DFT results

* Cu2HgSiTe4 [Pnma, No. 62]: r2SCAN+rVV10 calculated lowest direct bandgap 0.43 eV
* Ga17O21N3 [Cm, No. 8]: DFT-HSE06 calculated lowest direct bandgap 3.36 eV
* Bi2BeTa2O9 [Cc, No. 9]: DFT-HSE06 calculated lowest direct bandgap 4.18 eV, calculated band gap in the presence of spin-orbit coupling 3.84 eV
* barium imide [Pnna, No. 52]: DFT-HSE06 calculated lowest direct bandgap 2.49 eV, calculated band gap in the presence of spin-orbit coupling 2.43 eV, ρ 4.97 g/cm³, signed distance to the hull of all other phases (positive above) 68 meV per atom
* SrAg2GeS4 [I-42m]: DFT-HSE06 calculated lowest direct bandgap 1.93 eV
* CaLaGa3O7 [Cmm2, No. 35]: DFT-HSE06 calculated lowest direct bandgap 4.99 eV
* ilmenite-type sodium metaniobate [R-3, No. 148]: HSE06+D3 calculated lowest direct bandgap 5.79 eV, calculated band gap in the presence of spin-orbit coupling 5.79 eV, ρ 4.41 g/cm³, signed distance to the hull of all other phases (positive above) 8 meV per atom [expt.: NaNbO3 (Pbcm): smallest direct gap = 4.45 eV (295 K, spectroscopic ellipsometry), band gap = 3.4 eV (approximate typical value); NaNbO3 (orthorhombic, Pbcm): density = 4.55 g/cm³]
* YWN3 [Iba2, No. 45]: DFT-HSE06 calculated lowest direct bandgap 2.27 eV
* Mg2CdSb2 [Ibca, No. 73]: DFT-HSE06 calculated lowest direct bandgap 1.17 eV, calculated band gap in the presence of spin-orbit coupling 0.73 eV
* LiNd5S8 [I-4, No. 82]: DFT-r2SCAN (remark: 4f levels left out) calculated lowest direct bandgap 2.21 eV
* Rb2CaSnO4 [I-4, No. 82]: DFT-HSE06 calculated lowest direct bandgap 4.28 eV, ρ 3.93 g/cm³, signed distance to the hull of all other phases (positive above) 36 meV per atom
* SrBeSi2S6 [I4/mcm, No. 140]: DFT-HSE06 calculated lowest direct bandgap 4.23 eV
* Nd3InSe6 [P2_12_12, No. 18]: DFT-HSE06 (remark: 4f levels left out) calculated lowest direct bandgap 1.32 eV, calculated band gap in the presence of spin-orbit coupling 1.21 eV
* Mg3ZnO4 [Pmma, No. 51]: DFT-HSE06 calculated lowest direct bandgap 5.42 eV, ρ 4.46 g/cm³, signed distance to the hull of all other phases (positive above) 31 meV per atom
* K2BiInS4 [P2/c]: DFT-HSE06 calculated lowest direct bandgap 3.03 eV, calculated band gap in the presence of spin-orbit coupling 2.16 eV
* Ba2Ge3SiO10 [P2_1, No. 4]: DFT-HSE06 calculated lowest direct bandgap 5.37 eV, ρ 4.31 g/cm³, signed distance to the hull of all other phases (positive above) 28 meV per atom
* Ca2Al2Ge2Te [P3m1, No. 156]: DFT-HSE06 calculated lowest direct bandgap 0.57 eV, calculated band gap in the presence of spin-orbit coupling 0.22 eV
* LiCa4B3N6 [Im-3m, No. 229]: DFT-HSE06 calculated lowest direct bandgap 4.19 eV
* InTh2N3 [P3m1, No. 156]: DFT-HSE06 calculated lowest direct bandgap 1.74 eV, calculated band gap in the presence of spin-orbit coupling 1.28 eV
* olivine-type NaLuSiO4: DFT-HSE06 calculated lowest direct bandgap 6.14 eV, calculated band gap in the presence of spin-orbit coupling 6.09 eV, ρ 5.40 g/cm³, signed distance to the hull of all other phases (positive above) -28 meV per atom
* CsY2AgSe4 [Cmcm, No. 63]: DFT-HSE06 calculated lowest direct bandgap 2.22 eV, calculated band gap in the presence of spin-orbit coupling 1.96 eV
* RbTi2(PO4)3 [P2_13, No. 198]: DFT-HSE06 calculated lowest direct bandgap 4.51 eV
* BiCuF8 [P-1, No. 2]: HSE06+D3 calculated lowest direct bandgap 1.57 eV, ρ 4.76 g/cm³, signed distance to the hull of all other phases (positive above) 70 meV per atom
* La12W4O25Cl10 [P1]: DFT-HSE06 calculated lowest direct bandgap 3.81 eV